- Rb₂AgCl₃ (space group Pnma, no. 62): r²SCAN+rVV10 mean atomic volume 30 A^3/atom
- Cu₃PS₄ (space group Pmn2₁, no. 31): r²SCAN mean atomic volume 17 A^3/atom; vs expt.: volume 17.52 Å³/atom (diffraction)
- ThTcSi (space group Pnma, no. 62): r²SCAN mean atomic volume 20 A^3/atom
- AcOCl (space group P4/nmm, no. 129): r²SCAN mean atomic volume 22 A^3/atom; vs expt.: volume 21.31 Å³/atom (diffraction)
- InSbO₄ (space group I4₁md, no. 109): r²SCAN+rVV10 mean atomic volume 12 A^3/atom
- Cu4AuSc5O10 (space group C2/m): HSE06 mean atomic volume 13 A^3/atom
- CsZr₂Sn₂Te₂ (space group I4/mmm, no. 139): r²SCAN mean atomic volume 29 A^3/atom
- CsIrGe (space group P63/mmc): r²SCAN mean atomic volume 30 A^3/atom
- Pd₂Ga (space group Pnma, no. 62): r²SCAN mean atomic volume 15 A^3/atom; vs expt.: volume 14.43 Å³/atom (295 K, diffraction)
- Mg₂NbIr₃Sb₃ (space group Imm2, no. 44): r²SCAN mean atomic volume 20 A^3/atom
- KNi₂As₂ (space group I4/mmm, no. 139): PBE mean atomic volume 21 A^3/atom
- La₂CuGaSi (space group Cmcm, no. 63): PBEsol mean atomic volume 23 A^3/atom